Calculations on perovskite BiO<sub>3</sub>Sr (applied [100]–[010] shear of +1.5%) with r²SCAN yield a calculated smallest direct gap of 1.387 eV.
Calculations on NaBi2NbSe6 in C2/m with mBEEF yield a calculated smallest direct gap of 0.285 eV.
With r²SCAN, we obtain for antifluorite CMg<sub>2</sub> (uniaxial strain ∥ [111]: +2%) a calculated smallest direct gap of 1.862 eV.
Calculations on orthorhombic-I O<sub>2</sub>Zr in Pbca, no. 61 (applied [010]–[001] shear of +3%) with evGW@r2SCAN yield a calculated smallest direct gap of 5.799 eV. As measured, unstrained O2Zr (monoclinic, P21/c) has a smallest direct gap of 5.3 eV (electron energy loss spectroscopy).
Calculations on Br<sub>6</sub>CaK<sub>2</sub>Pb in Fm-3m, no. 225 with GGA-PBEsol yield a calculated smallest direct gap of 3.593 eV.
Calculations on S in Cmcm (at 6 GPa) with TASK yield a calculated smallest direct gap of 1.487 eV.
Calculations on Ge<sub>2</sub>Te<sub>5</sub> in C2/m, no. 12 with M11 (remark: doubtful) yield a calculated smallest direct gap of 3.768 eV.
With evGW0@r2SCAN, we obtain for GeSi<sub>5</sub> in C222, no. 21 (biaxially strained by +3% in the (001) plane) a calculated smallest direct gap of 0.774 eV.
Calculations on Ba<sub>2</sub>BiKO<sub>5</sub> in Immm, no. 71 (biaxially strained by -1% in the (010) plane) with DD-RSH-CAM yield a calculated smallest direct gap of 4.640 eV.
With TM, we obtain for I<sub>4</sub>Li<sub>2</sub>Mg in Cmmm, no. 65 a calculated smallest direct gap of 3.749 eV.
With DD-r2SCANH, we obtain for ordered Zr<sub>0.75</sub>Ti<sub>0.25</sub>O<sub>2</sub> in P-43m, no. 215 (biaxially strained by +1.2% in the (001) plane) a calculated smallest direct gap of 5.528 eV.
With r2SCANh, we obtain for CH<sub>3</sub>Cl<sub>3</sub>Sn in Pnma, no. 62 (applied [001]–[010] shear of +3.6%) a calculated smallest direct gap of 5.032 eV.